orthorhombic Zr2PbBaO6 (#25), uniaxial [001] strain of +1.5% by r2SCAN (remark: doubtful) → orientationally averaged effective hole mass (harmonic average) 1.832 m_0
tetragonal ThSbSe (#129) by PBEsol+SOC → calculated bandgap energy 0.00 eV
trigonal ordered Sn0.2Si0.8C (#156), uniaxial [1-100] strain of +3% by GFN1-xTB (tight binding) → electron effective mass 0.74 m_0
cubic RuZrBa2O6 (#225) by SevenNet-0 (machine-learned potential) → cell volume per atom 14.3 Å3/atom
δ1-molybdenum mononitride by PBE → average DOS within approximately ±0.2 eV of the Fermi level 0.562 states/eV per atom, average electron speed at the Fermi level 6.111 10⁵ m/s, shear modulus (VRH average) 170.3 GPa, E_VRH 439.1 GPa, elastic tensor component C11 603.6 GPa, elastic tensor component C12 173.7 GPa [expt.: MoN (P63mc): shear modulus 190 GPa (ultrasonic sound velocities)]
monoclinic ordered NbW0.5Mo0.5 (#10), -3.6% (100) biaxial strain by r2SCAN → cell volume per atom 16.4 Å3/atom
scandium aluminate perovskite (#62), +0.75% (010) biaxial strain by PBEsol → calculated bandgap energy 4.50 eV
orthorhombic Mg6As2BiSb (#42) by PBEsol (remark: doubtful: the gap is so narrow that the bands may be crossed or inverted) → calculated bandgap energy 0.03 eV